Computed values

Mo3N2W (P-4m2, tetragonal), neutral Mo vacancy (site 3 of 3), supercell of 24 atoms by PBEsol → density of states within about 0.4 eV of the Fermi energy 0.558 states/eV per atom
Fe3GeTe2 (P63/mmc, hexagonal) by rVV10 → density of states within about 0.4 eV of the Fermi energy 0.806 states/eV per atom, spin polarisation of the electronic states near the Fermi level -19.90 %, maximum spin magnetic moment on a single atom 2.474 μB; vs expt.: ordered moment 1.625 μB (for Fe, saturation moment per Fe at 0 K)
In2GaP2As (P-3m1), neutral P vacancy, 24-atom cell by optB88-vdW → density of states within about 0.4 eV of the Fermi energy 0.381 states/eV per atom
Re3P4 (P-1), neutral P vacancy (next to 1 P and 4 Re), 35-atom cell by HSE06 → density of states within about 0.4 eV of the Fermi energy 0.297 states/eV per atom
Ca2ZrPd9 (P4/mmm), neutral Zr-on-Ca antisite, 24-atom cell by LDA → density of states within about 0.4 eV of the Fermi energy 0.645 states/eV per atom
Co2CuTe4 (I41/amd, tetragonal), neutral Te-on-Cu antisite defect, supercell of 28 atoms by HSE06 → density of states within about 0.4 eV of the Fermi energy 0.217 states/eV per atom
PtSbYb (F-43m, cubic), neutral Pt-on-Yb antisite defect, supercell of 24 atoms by r2SCAN (remark: doubtful) → density of states within about 0.4 eV of the Fermi energy 4.998 states/eV per atom
Ca2GaPt7Si3 (I-4m2, tetragonal), neutral Si vacancy (5-fold site), supercell of 26 atoms by PBEsol → density of states within about 0.4 eV of the Fermi energy 0.394 states/eV per atom
EuHgS4Sn (Ama2, orthorhombic), Al atom occupying a Hg lattice site, sublattice concentration 1/4 by r2SCAN → density of states within about 0.4 eV of the Fermi energy 0.873 states/eV per atom, spin polarisation of the electronic states near the Fermi level 94.26 %, M_tot per cell 27 μB, maximum spin magnetic moment on a single atom 6.766 μB
In6Rh (P4/mmm, tetragonal), Zn atom occupying an In lattice site (site 1 of 3), dopant: Zn, 2.78% by PBEsol → density of states within about 0.4 eV of the Fermi energy 0.425 states/eV per atom
Hf2Ti3Rh (R-3m), Co substituting for Rh, 1 in 4 by r2SCAN → density of states within about 0.4 eV of the Fermi energy 1.150 states/eV per atom
UNi4In (F-43m), Pb substituting for In, 1 in 4 by LDA → density of states within about 0.4 eV of the Fermi energy 1.856 states/eV per atom, spin polarisation of the electronic states near the Fermi level 10.83 %, maximum spin magnetic moment on a single atom 0.243 μB
GeMn3 (I4/mmm, tetragonal) by optPBE-vdW → density of states within about 0.4 eV of the Fermi energy 0.723 states/eV per atom, spin polarisation of the electronic states near the Fermi level -37.58 %, maximum spin magnetic moment on a single atom 2.593 μB; vs expt.: ordered moment 3.4 μB (D0_22, for Mn, 298 K, composition Mn3.4Ge, site I)
AlFe6Ge (P-6m2, hexagonal), neutral Al-on-Fe antisite defect (site 2 of 2), supercell of 24 atoms by r2SCAN → density of states within about 0.4 eV of the Fermi energy 0.557 states/eV per atom, spin polarisation of the electronic states near the Fermi level -36.27 %, M_tot per cell 42.3 μB, maximum spin magnetic moment on a single atom 2.669 μB
Bi2Pd4Sb2Sr3 (P-3m1, trigonal), Sn atom occupying a Sb lattice site, dopant: Sn, 16.7% by r2SCAN → density of states within about 0.4 eV of the Fermi energy 0.379 states/eV per atom
SrCu3O4 (Cmmm), In substituting for Cu (site 1 of 2), 1 in 12 by PBEsol → density of states within about 0.4 eV of the Fermi energy 0.331 states/eV per atom, spin polarisation of the electronic states near the Fermi level -0.43 %, maximum spin magnetic moment on a single atom 0.197 μB
La3SSe2 (P-3m1, trigonal), neutral Kr in an interstitial position, supercell of 24 atoms by OFR2 → density of states within about 0.4 eV of the Fermi energy 0.558 states/eV per atom
BiSb2GaTe6 (P1), neutral Te-on-Sb antisite (site 2 of 2), 30-atom cell by rVV10 → density of states within about 0.4 eV of the Fermi energy 0.227 states/eV per atom
beta-O7Si2Yb2, N atom occupying an O lattice site (site 1 of 3), dopant: N, 7.14% by PBEsol → density of states within about 0.4 eV of the Fermi energy 2.836 states/eV per atom
Ga3V5 (Fmmm, orthorhombic) by HSE06 → density of states within about 0.4 eV of the Fermi energy 0.438 states/eV per atom
Hf3NTi (Pm-3m, cubic) by r2SCAN+D3(BJ) → density of states within about 0.4 eV of the Fermi energy 0.851 states/eV per atom
Cu12As4PS15 (Cm) by HSE06 (remark: doubtful: the run may have ended in a false, metastable or unconverged electronic or spin state) → density of states within about 0.4 eV of the Fermi energy 0.172 states/eV per atom
Cd2Sn2As3P (Fmm2) by PBEsol → density of states within about 0.4 eV of the Fermi energy 0.110 states/eV per atom, energy relative to the composition-weighted average of CdSnAs2 and CdSnP2 in their P-4m2 forms 1.832 meV atom⁻¹
BaIr2O6 (P-31m), neutral O vacancy, 27-atom cell by BLYP → density of states within about 0.4 eV of the Fermi energy 0.587 states/eV per atom
LaGa2Al2 (I4/mmm) by r2SCAN → density of states within about 0.4 eV of the Fermi energy 0.420 states/eV per atom
Co3In3Ni4 (P2/m, monoclinic) by BLYP → density of states within about 0.4 eV of the Fermi energy 1.244 states/eV per atom, spin polarisation of the electronic states near the Fermi level -61.65 %, maximum spin magnetic moment on a single atom 1.835 μB
AlGa5Y (P4/mmm, tetragonal), neutral Ga-on-Y antisite defect, supercell of 28 atoms by HSE06 → density of states within about 0.4 eV of the Fermi energy 0.339 states/eV per atom
Mo4Nb3 (R-3, rhombohedral) by r2SCAN → density of states within about 0.4 eV of the Fermi energy 0.598 states/eV per atom
Ir5Cu2 (Immm) by r2SCAN → density of states within about 0.4 eV of the Fermi energy 0.910 states/eV per atom
NbS (P3m1, trigonal), Ag atom occupying a Nb lattice site, sublattice concentration 1/18 by PBEsol → density of states within about 0.4 eV of the Fermi energy 0.545 states/eV per atom
NiAs-type CuSn by HSE06 → density of states within about 0.4 eV of the Fermi energy 0.265 states/eV per atom
Te2V (P-6m2, hexagonal) by rVV10 → density of states within about 0.4 eV of the Fermi energy 0.620 states/eV per atom, spin polarisation of the electronic states near the Fermi level -12.28 %, maximum spin magnetic moment on a single atom 1.017 μB